Task: estimate the r²SCAN+rVV10 result for Mg3HgTe4 (magnesium mercury telluride) [P-43m, no. 215].
Answer: elongation of the equilibrium shape 1, flatness of the equilibrium shape 1, share of the equilibrium shape on its main form of face 76 %, mean surface energy of the equilibrium shape 0.423 J/m², formation energy of a 5 nm particle -0.688 eV per atom and sphericity of the equilibrium shape 0.94

Q: What does r2SCAN give for Mn2ScO6 (manganese scandium oxide) [P-31m, no. 162]?
A: The volume is 10.2 Å³/atom.

Q: What does r2SCAN give for CaPb3Se4 (calcium lead selenide) [Cmmm, no. 65] (remark: no self-trapped carrier was found)?
A: The hole self-trapping energy is 0.00 eV.

Task: estimate the r2SCAN result for CdGa2SnN4 (cadmium gallium tin nitride) [I-42m, no. 121].
Answer: formation energy -0.20 eV/atom

Q: What does derived from HSE06, and from the study of doping limits (r²SCAN, against HSE06's band edges) give for Tm2MgTiO6 (thulium magnesium titanium oxide) [P21/c, no. 14]?
A: The span between the two doping limits is 2.73 eV.

Task: estimate the r²SCAN+U result for a neutral O vacancy in LiTi2V3O8 (lithium titanium vanadium oxide) [R-3m, no. 166] (oxygen chemical potential at its upper limit).
Answer: formation energy 6.34 eV

Task: estimate the PBE0 result for Ca7PdF16 [R-3m].
Answer: density 3.52 g/cm³ and energy above competing phases 27 meV/atom

Q: What does PBEsol give for TaNi6Ga intermetallic [P4/mmm, no. 123]?
A: The shear modulus is 109 GPa and the Young's modulus is 282 GPa.

Q: What does r2SCAN give for Mn2VGa [Fm-3m]?
A: The volume is 13.8 Å³/atom.
Measurements on it find a volume of 14.15 Å³/atom (diffraction).

Q: What does r2SCAN give for Mn6SbO12 [R-3, no. 148]?
A: The formation energy is -1.91 eV/atom.

Q: What does r2SCAN give for IrZn4 intermetallic [I4/m, no. 87]?
A: The shear modulus is 51 GPa and the Young's modulus is 136 GPa.

Q: What does r2SCAN give for NbNiGe (niobium nickel germanide) [Pnma, no. 62]?
A: The density is 8.78 g/cm³, the energy above competing phases is -99 meV/atom, the cohesive energy is 5.52 eV/atom and the states at Fermi level is 0.55 per eV per atom.

Task: estimate the r²SCAN+rVV10 result for TaRuP [Pnma].
Answer: volume 13.9 Å³/atom

Q: What does HSE06 give for TiO2(H)?
A: The volume is 12.7 Å³/atom.
When TiO2 (P42/mnm) is measured, the volume is 10.38 Å³/atom (diffraction).

Task: estimate the r2SCAN result for the (112) surface of TiPd2Cu [I4/mmm].
Answer: surface energy 1.87 J/m2

Q: What does r²SCAN+rVV10 give for the (0001) surface plane of LuAl3C3 (lutetium aluminum carbide) [P63/mmc, no. 194] (remark: may be polar)?
A: The surface energy is 2.18 J/m2.

Q: What does r²SCAN+rVV10 give for the (11-22) surface plane of MnZrI6 (manganese zirconium iodide) [P-31c, no. 163]?
A: The surface energy is 0.22 J/m2.

Q: What does OFR2 give for Pd4S [P-421c]?
A: The density is 10.40 g/cm³ and the states at Fermi level is 0.51 per eV per atom.
Experimentally, it has a density of 10.27 g/cm³ (single crystal, 298 K).

Task: estimate the r²SCAN+rVV10 result for the (201) surface of Ba3Pd2Cu [Pnma].
Answer: work function 2.65 eV

Q: What does PBEsol give for Y3Ag3Ga8 [Immm]?
A: The shear modulus is 53 GPa and the Young's modulus is 132 GPa.

Q: What does HSE06 give for KNa2GdBr6 (potassium sodium gadolinium bromide) [R3, no. 146]?
A: The computed band gap is 5.57 eV.

Task: estimate the r2SCAN result for the (100) surface plane of Pd6Ag5Ga intermetallic [Immm, no. 71].
Answer: work function 4.71 eV

Task: estimate the DD-RSH-CAM with spin-orbit coupling result for CdZn4Te5 (cadmium zinc telluride) [P3m1, no. 156].
Answer: computed band gap 1.99 eV

Task: estimate the r2SCAN result for the (131) surface plane of LaAu4Ge2 (lanthanum gold germanide) [Cmmm, no. 65].
Answer: adsorption energy of whole NH3 in r2SCAN -1.05 eV